Within DFT (PBEsol), tetragonal Cu$_{2}$ZnSiTe$_{4}$ (space group I$\bar{4}$2m) (P = 4 GPa) is found to have an atomic volume of 25 Å³ per atom.
ZrSnSe4 (space group Cmmm) (at 1.5 GPa) was studied in r2SCAN meta-GGA, where its atomic volume equals 26 Å³ per atom.
Nb2WCN2 (space group P3m1) (uniaxial [0001] strain of +0.8%) was studied in DFT (PBE), where its atomic volume equals 11 Å³ per atom.
orthorhombic KLaTi$_{2}$O$_{6}$ (space group Pmm2) was studied in r2SCAN meta-GGA, where its atomic volume equals 12 Å³ per atom.
Within r2SCAN meta-GGA, monoclinic TaNbO$_{5}$ (space group Cm) (-0.75% isotropic strain within the (001) plane) is found to have an atomic volume of 17 Å³ per atom.
SnC (space group P63mc) (-3% uniaxial strain along [1-100]) was studied in WC, where its atomic volume equals 16 Å³ per atom.
Within r2SCAN meta-GGA, rhombohedral ordered YSc$_{0.5}$In$_{0.5}$N$_{2}$ (space group R3m) is found to have an atomic volume of 13 Å³ per atom.
SnBr4 (space group P-43m) was studied in r2SCAN+D3(BJ), where its atomic volume equals 36 Å³ per atom. As measured, SnBr4 (P21/c) has a volume of 38.96 Å³/atom (diffraction).
trigonal ordered Mg$_{0.5}$Cd$_{0.25}$Zn$_{0.25}$O (space group P3m1) (P3m1 atomic arrangement with 30% mixed pairs) was studied in MACE-MPA-0 (machine-learned potential), where its atomic volume equals 13 Å³ per atom.
orthorhombic Hf$_{2}$ZrVSi$_{4}$ (space group Pmmm) (P = 12 GPa) was studied in MACE-MPA-0 (machine-learned potential), where its atomic volume equals 15 Å³ per atom.
hexagonal NbWS$_{4}$ (space group P$\bar{6}$m2) was studied in rev-vdW-DF2, where its atomic volume equals 19 Å³ per atom.
Within PET-OMat-S (machine-learned potential), Nd2CuO4-type La$_{2}$PdO$_{4}$ is found to have an atomic volume of 15 Å³ per atom. When it is measured, the volume is 14.82 Å³/atom (diffraction).
Within SevenNet-0 (machine-learned potential), tetragonal Hf$_{2}$ZrGeO$_{8}$ (space group P$\bar{4}$2m) is found to have an atomic volume of 11 Å³ per atom.
orthorhombic GaAl$_{2}$Sb$_{3}$ (space group Imm2) was studied in PET-MAD-S 1.6 (machine-learned potential), where its atomic volume equals 29 Å³ per atom.
Within AM05, defect chalcopyrite ZnGa2S4 (space group I-4) is found to have an atomic volume of 21 Å³ per atom.
Cd4Zn2S3Se3 (space group P3m1) (-0.75% biaxial strain in the (0001) plane) was studied in PET-OMAD-S (machine-learned potential), where its atomic volume equals 24 Å³ per atom.
Within PET-MAD-S 1.6 (machine-learned potential), tetragonal KInHf$_{2}$O$_{6}$ (space group P4/mmm) (P = 5 GPa) is found to have an atomic volume of 13 Å³ per atom.
cubic ZrN was studied in PET-MAD-S 1.6 (machine-learned potential), where its atomic volume equals 12 Å³ per atom. Measurements on it find a volume of 11.99 Å³/atom (diffraction).
Sr2NbHfO6 (space group P4/mmm) (under 8 GPa pressure) was studied in DFT (PBEsol), where its atomic volume equals 13 Å³ per atom.
Within rigid-ion Morse (force field), rhombohedral Li$_{8}$TiO$_{6}$ (space group R$\bar{3}$) is found to have an atomic volume of 9 Å³ per atom.
Within r2SCAN meta-GGA, GaN (+3.6% isotropic strain within the (11$\bar{2}$0) plane) is found to have an atomic volume of 12 Å³ per atom. When unstrained GaN (P63mc) is measured, the volume is 11.52 Å³/atom (diffraction).
TiGe (space group F-43m) was studied in PW91, where its atomic volume equals 25 Å³ per atom.
Within DFT (PBEsol), orthorhombic AgAuSn$_{8}$ (space group C222) is found to have an atomic volume of 25 Å³ per atom.
Within PET-OMat-S (machine-learned potential), rhombohedral Ta$_{4}$Nb$_{3}$C$_{7}$ (space group R3m) is found to have an atomic volume of 11 Å³ per atom.
Within DFT (PBEsol), hexagonal LaIr$_{3}$Si$_{2}$ (space group P6/mmm) (P = 7.5 GPa) is found to have an atomic volume of 16 Å³ per atom.
orthorhombic HfTiCSi (space group Pmn2$_{1}$) (+2.4% isotropic strain within the (001) plane) was studied in DFT (PBEsol), where its atomic volume equals 14 Å³ per atom.
Within DFT (PBE), Cu is found to have an atomic volume of 12 Å³ per atom. When Cu (Fm-3m) is measured, the volume is 11.81 Å³/atom (diffraction).
GaIn5N6 (space group P3m1) was studied in DFT (PBEsol), where its atomic volume equals 15 Å³ per atom.
Within rev-vdW-DF2, rhombohedral Sn$_{3}$MgO$_{4}$ (space group R3m) is found to have an atomic volume of 17 Å³ per atom.
AuIn4 (space group Ccce) (+1.5% biaxial strain in the (001) plane) was studied in DFT (PBE), where its atomic volume equals 26 Å³ per atom.
Within rev-vdW-DF2, cubic Mo$_{2}$Co (space group Fm$\bar{3}$m) (P = 4 GPa) is found to have an atomic volume of 15 Å³ per atom.
tetragonal NaAgO (space group I4/mmm) (uniaxial strain ∥ [001]: -1%) was studied in DFT (PBE), where its atomic volume equals 18 Å³ per atom. When unstrained NaAgO (I4/mmm) is measured, the volume is 17.43 Å³/atom (diffraction).